We ran MACE-MPA-0 (machine-learned potential) on YInGa2O6 in R3, No. 146 and found that its shear modulus (Hill average) is 64.07 GPa, its Young's modulus (Hill average) is 169.9 GPa, its elastic constant C11 is 274.1 GPa, its elastic constant C12 is 142.2 GPa, its elastic constant C13 is 106.4 GPa and its elastic constant C33 is 224.1 GPa.

When Th2Ag in I4/mcm is calculated with PET-OMat-S (machine-learned potential), the elastic constant C44 is 23.69 GPa, the Poisson's ratio (Hill average) is 0.384, the longitudinal speed of sound in a polycrystal is 2.907 km/s, the transverse speed of sound in a polycrystal is 1.262 km/s and the elastic Debye temperature is 139.3 K.

When wurtzite AlSb in P63mc, No. 186 ([11-20], [0001] shear strain component = +4.5%) is calculated with PET-MAD-S 1.6 (machine-learned potential), the energy relative to the unstrained cell is 4.407 meV/atom and the shear stress is 1.058 GPa.

We ran DFT-PBE on LiCoF4 in P21/c, No. 14 (ε_[010] = +1%, uniaxial) and found that its magnetic moment is 0.00 μB/atom.

When Sb4S3Se3 in Pm (+2.4% biaxial strain in the (001) plane) is calculated with PBE+D3(BJ), the calculated band gap is 0.89 eV. Experiment gives Sb4S3Se3 (alloy, Pnma) a band gap of 1.33 eV (nanostructure, optical absorption).

When Ru6Ge2Si in P-6, No. 174 (ε_biax = -1% in the (0001) plane) is calculated with DFT (LDA), the volume is 13.6 Å³/atom.

When YCoFeO4 in P-1, No. 2 is calculated with PBE+U, the volume is 12.8 Å³/atom.

When BaSrZr2O6 in Pmm2, No. 25 is calculated with AM05, the electron effective mass is 0.57 m_e.

When Na5LiTe6 in P-62m, No. 189 is calculated with PET-OMat-S (machine-learned potential), the lowest optical phonon at the zone centre (negative if imaginary) is 11.48 cm⁻¹.

When Nb4WC5 in R-3m, No. 166 is calculated with DFT-PBEsol, the density of states within about 0.2 eV of the Fermi level is 0.440 states/eV per atom.

We ran PBE+D3(BJ) on W2SSe3 in P-3m1, No. 164 (P-3m1 chemical order, 5% hetero-pairs) and found that its formation energy is -0.66 eV/atom.

We ran HSEsol on HfZr3Se8 in P-3m1 and found that its calculated smallest direct gap is 0.775 eV.

We ran DFT-PBE on CuPt-ordered Ga2AsSb (ε_[1-100] = -2%, uniaxial) and found that its lattice constant a is 4.180 Å, its lattice constant c is 20.82 Å, its density is 5.247 g/cm³, its mean distance to the nearest neighbour is 2.531 Å, its shortest distance from Ga to its first shell of neighbours is 2.487 Å and its longest distance from Ga to its first shell of neighbours is 2.689 Å.

When CdSe in F-43m (on the lattice of CdS) is calculated with DFT (LDA), the shear modulus (Hill average) is 8.34 GPa, the Young's modulus (Hill average) is 24.36 GPa, the elastic constant C11 is 107.9 GPa, the elastic constant C12 is 100.7 GPa and the elastic constant C44 is 14.50 GPa. In experiments on CdSe (F-43m), the Young's modulus is 53 GPa (film, on GaSb (211)B substrate, nanoindentation). In experiments on unstrained CdSe (P63mc), the shear modulus is 15.3 GPa.

When Sn2ZrTiO6 in R3m, No. 160 is calculated with RPBE (remark: doubtful: it includes the strain energy of another functional's geometry), the energy relative to the P4/mmm structure is -99.92 meV/atom.

We ran DFT-PBE on LaLuAl2O6 in Imm2 and found that its electron effective mass is 0.96 m_e.

When cubic ZrN (ε_biax = +2.4% in the (001) plane) is calculated with DFT-r2SCAN, the lowest optical phonon at the zone centre (negative if imaginary) is 424.0 cm⁻¹.

We ran HSE06@PBE on γ-Si3N4 in Fd-3m and found that its calculated band gap is 4.67 eV. Measurements on it find a band gap of 4.8 eV (cubic spinel, powder, soft X-ray absorption and emission spectroscopy).

We ran DFT-PBEsol on HfPbSiGeO8 in Imm2 and found that its calculated smallest direct gap is 0.714 eV.

We ran DFT-PBEsol on Fe2NiCu2 in Immm and found that its density of states within about 0.2 eV of the Fermi level is 0.740 states/eV per atom, its spin polarisation near the Fermi level is -47.29 % and its largest spin moment on one atom is 2.485 μB.

We ran DFT-PBEsol on CaHfNi10 in P6/mmm and found that its density of states within about 0.4 eV of the Fermi level is 1.107 states/eV per atom, its spin polarisation near the Fermi level is -22.89 % and its largest spin moment on one atom is 0.301 μB.

When cubic Laves phase ZrMo2 (+1.6% biaxial strain in (001), no Poisson relaxation) is calculated with DFT-r2SCAN, the density of states within about 0.2 eV of the Fermi level is 0.531 states/eV per atom, the energy relative to the unstrained cell is 12.31 meV/atom and the mean in-plane stress, positive in tension is 6.406 GPa.

When α-cristobalite SiO2 (ε_biax = +0.75% in the (001) plane) is calculated with DFT-PBEsol, the lowest optical phonon at the zone centre (negative if imaginary) is 38.70 cm⁻¹, the mean electronic relative permittivity is 2.232, the long-wavelength refractive index (mean over directions) is 1.494 and the birefringence (extraordinary less ordinary index) is -0.005. Measurements on unstrained SiO2 (P43212) find an electronic permittivity of 2.202 (along c). Measurements on unstrained SiO2 (cristobalite, P41212) find a refractive index of 1.48 (average index). Measurements on unstrained SiO2 (α-cristobalite, P41212) find a size of the birefringence of 0.003 (at 589 nm, approximate value).

When fcc Ni is calculated with optB86b-vdW, the elastic Debye temperature is 495.6 K. In experiments on it, the Debye temperature is 390 K (bulk value).